Simulation summary

According to r2SCAN meta-GGA, Ba<sub>3</sub>Al<sub>6</sub>Si<sub>2</sub>O<sub>16</sub> (C2, no. 5) has a calculated smallest valence-to-conduction band separation at the same k-point of 5.02 eV.

At the DFT (PBEsol) level, the (2 1 0) surface plane of A15 Mo<sub>3</sub>Ir shows a surface formation energy of 3.15 J/m^2.

According to LDA against the same mixture relaxed again, InGa4N5 (I-4) (compare: mixture) has an E(compound) − E(competing-phase mixture) in DFT-LDA of 0.0 meV atom⁻¹.

At the r²SCAN+rVV10 level, NaZn<sub>2</sub>AlTe<sub>4</sub> (I-42m, no. 121) shows a net magnetization of 0.00 μ_B/atom.

At the phonons alone in r²SCAN, at 300 K level, DyScRhAg (F-43m, no. 216) shows an electron mean free path λ at 300 K (r2SCAN) of 6.8 nm.

According to r2SCAN meta-GGA, MnTa<sub>2</sub>NbS<sub>6</sub> (P-1, no. 2) has a mass per unit volume of 6.19 g/cm³, an energy above the convex hull of competing phases of 103 meV atom⁻¹, an energy of cohesion of 5.52 eV/atom and a DOS(E<sub>F</sub>) of 0.21 per eV per atom.

According to r²SCAN+rVV10, Ni<sub>2</sub>RhIr<sub>2</sub> (Cm, no. 8) has a mass per unit volume of 15.99 g/cm³, an energy above the convex hull of competing phases of 29 meV atom⁻¹, an energy of cohesion of 6.16 eV/atom and a DOS(E<sub>F</sub>) of 1.07 per eV per atom.

According to r2SCAN meta-GGA, MgSi<sub>4</sub>C<sub>4</sub> (R-3m, no. 166) has a shear modulus G of 165 GPa and a Young's modulus of elasticity of 384 GPa.

According to r2SCAN meta-GGA, spinel V<sub>3</sub>O<sub>4</sub> (remark: the magnetic order is undecided) has a net magnetization of 0.00 μ_B/atom.

At the G0W0@r²SCAN level, CdInGaSnP<sub>4</sub> (I-4, no. 82) (start: r²SCAN) shows a minimum over k of E<sub>c</sub>(k) − E<sub>v</sub>(k) in r2SCAN-based G0W0 of 1.51 eV and a G₀W₀/r²SCAN gap difference E<sub>g</sub>(direct) − E<sub>g</sub>(fundamental) of 0.00 eV.

At the r2SCAN meta-GGA level, Zn<sub>5</sub>Se<sub>3</sub>Cl<sub>4</sub> (C2/m, no. 12) shows a conduction-band effective mass of 0.31 m₀.

At the r²SCAN+rVV10 level, VO(AsO<sub>4</sub>) (P4/n, no. 85) shows an enthalpy of formation of -1.90 eV/atom.

At the the Boltzmann equation for a metal (on r²SCAN's electron-phonon coupling, with PBEsol's spin-orbit correction) level, Ta<sub>5</sub>N<sub>6</sub> (P6<sub>3</sub>/mcm, no. 193) shows an electron MFP at 300 K (r²SCAN, incl. SOC correction if any) of 1.3 nm, a resistivity due to electron-phonon scattering at 300 K of 156.53 μΩ-cm, a r2SCAN resistivity of a square wire of width 8 nm at 300 K, including any spin-orbit correction of 132.0 μΩ-cm, a Drude relaxation time at 300 K (r2SCAN, with any spin-orbit correction) of 3.7 fs, a ρ<sub>max</sub>/ρ<sub>min</sub> over directions (r2SCAN, SOC-corrected where applicable) of 1.50 and a r2SCAN electron-phonon resistivity at 300 K in the lowest-resistivity direction, including any SOC correction of 121.73 μΩ-cm.

According to HSE06 hybrid DFT, CsCdSb (P4/nmm) has a calculated electronic band gap of 0.00 eV.

According to r2SCAN meta-GGA, the (10-13) surface plane of LiPtGa (P6<sub>3</sub>/mmc, no. 194) has a surface formation energy of 0.94 J/m^2.

At the r2SCAN meta-GGA level, Li5Ni4GaTi2O12 (C2) shows a compression modulus of 159 GPa.

At the Boltzmann equation in the hybrid HSE06 level, Be<sub>2</sub>SiO<sub>4</sub> (I-42d, no. 122) (temperature: 300) shows a direction-averaged lattice thermal conductivity κ<sub>lat</sub> at 300 K from the HSE06 phonon BTE of 84.77 W/(m K), a HSE06 lattice thermal conductivity along the least conductive direction at 300 K of 83.6 W/(m K), a lattice thermal conductivity anisotropy ratio κ<sub>max</sub>/κ<sub>min</sub> at 300 K (BTE, HSE06) of 1.02, an average phonon linewidth as a percentage of frequency at 300 K from a BTE calculation at the HSE06 level of 0.31 % and a proportion of lattice thermal conductivity due to interband phonon tunnelling at 300 K (Boltzmann transport, HSE06) of 0.80 %.

In the lab, VN (Fm-3m) shows an electron–phonon coupling constant of 0.54 (by McMillan's formula, Coulomb parameter 0.11). At the linear response in r²SCAN level, WC-type VN (P-6m2) shows a λ of 0.06.

At the HSE06 hybrid DFT level, GaAsO<sub>4</sub> (I4<sub>1</sub>md, no. 109) shows a calculated smallest valence-to-conduction band separation at the same k-point of 2.38 eV and a calculated energy gap including spin-orbit interaction of 2.39 eV.

According to rev-vdW-DF2, WMoSe<sub>2</sub>S<sub>2</sub> (P-6m2, no. 187) has an energy above the convex hull of competing phases of 42 meV atom⁻¹.

At the r2SCAN meta-GGA level, the (1 0 1) surface plane of SrCaAuSb (P4/nmm, no. 129) shows a surface formation energy of 0.52 J/m^2.

At the Boltzmann equation in r²SCAN+U level, Ag2TiO3 (P63cm) shows a relative contribution of phonon coherences to the lattice thermal conductivity at 300 K (BTE, r2SCAN+U) of 21.73 %, a lattice thermal conductivity anisotropy κ<sub>max</sub>/κ<sub>min</sub> at 300 K (r2SCAN+U, BTE) of 1.07, a lowest directional κ<sub>L</sub> at 300 K (r2SCAN+U, phonon BTE) of 1.91 W/(m K), a r2SCAN+U BTE mode-averaged phonon linewidth normalized by frequency at 300 K of 3.87 % and an average lattice thermal conductivity at 300 K (r2SCAN+U) of 1.95 W/(m K).

When ScAuSi (P-6m2) is measured, the volume is 17.42 Å³/atom (diffraction). According to r2SCAN meta-GGA, ScAuSi (F-43m, no. 216) has an average volume per atom of 19.2 Å^3/atom.

At the r2SCAN meta-GGA level, Co<sub>3</sub>RhO<sub>6</sub> (R3, no. 146) shows a mass per unit volume of 6.96 g/cm³, an energy above the convex hull of competing phases of 49 meV atom⁻¹ and an energy of cohesion of 4.83 eV/atom.

According to HSE06, without spin-orbit coupling, CaP<sub>4</sub> (P2<sub>1</sub>/c, no. 14) (wavelength: 630, thickness: 600, diameter: 10, bias: 0.5, gap: HSE06, bands: semilocal) has a calculated band gap energy E<sub>g</sub> of the photodiode material of 1.09 eV.

According to r2SCAN meta-GGA, Be<sub>2</sub>Ge<sub>5</sub>N<sub>8</sub> (C2/m, no. 12) has a compression modulus of 170 GPa.

At the strained cells' stresses (r²SCAN+rVV10) level, Te5S (C2) (temperature: 300, bands: hse06, carriers: holes, doping: 19) shows a longitudinal elastic constant supplied to AMSET of 42 GPa.

At the r²SCAN+rVV10 level, Bi<sub>2</sub>Hg<sub>4</sub>TaO<sub>3</sub>F<sub>7</sub> (Pc, no. 7) (wavelength: 633, thickness: 10) shows an a* of -7, a yellowness (b*) of 28, a C* value in CIELAB colour space of 29, a total solar absorptance of a smooth, flat surface of 58 %, a visible light transmission (VLT) at 10 nm film thickness of 71 % and a hyperbolic bandwidth of 2.24 eV.

At the r²SCAN+rVV10 level, the (11-22) surface plane of InAl<sub>2</sub>Sb<sub>3</sub> (P3m1, no. 156) shows a surface formation energy of 0.74 J/m^2.

When Ca2V2O7 (P-1) is measured, the band gap is 2.67 eV (powder, UV-visible absorption edge). According to r2SCAN meta-GGA, Ca<sub>2</sub>V<sub>2</sub>O<sub>7</sub> (P-1, no. 2) has a calculated electronic band gap of 3.23 eV.

According to r2SCAN meta-GGA, TlBaYSi<sub>3</sub>O<sub>9</sub> (P-1, no. 2) has an average volume per atom of 14.4 Å^3/atom.

According to r²SCAN+U, SrTa<sub>2</sub>V<sub>2</sub>O<sub>11</sub> (Cc, no. 9) has a net magnetization of 0.00 μ_B/atom.